CuZr2Sb3 (P-4m2): theory against experiment

Lattice constant c. Experiment gives 8.697 Å (powder X-ray diffraction) and 8.697 Å (diffraction). Calculations give 8.632 Å with r²SCAN and 8.555 Å with PBEsol.

Lattice constant a. In the lab it is 3.94 Å (powder X-ray diffraction) and 3.94 Å (diffraction). Calculations give 3.927 Å with r²SCAN and 3.877 Å with PBEsol.

Volume. In the lab it is 22.51 Å³/atom (diffraction). Calculations give 21.59 Å³/atom with SCAN+rVV10, 21.1 Å³/atom with LDA, 22.22 Å³/atom with PET-OMat-S (machine-learned potential), 21.42 Å³/atom with WC, 22.32 Å³/atom with PET-MAD-S 1.6 (machine-learned potential), 23.14 Å³/atom with LAK, 21.93 Å³/atom with HSE06, 21.38 Å³/atom with HSEsol, 21.4 Å³/atom with PBEsol, 22.47 Å³/atom with optB88-vdW, 21.92 Å³/atom with r2SCAN+rVV10, 21.41 Å³/atom with PET-OMAD-S (machine-learned potential), 21.68 Å³/atom with SCAN and 22.18 Å³/atom with r²SCAN.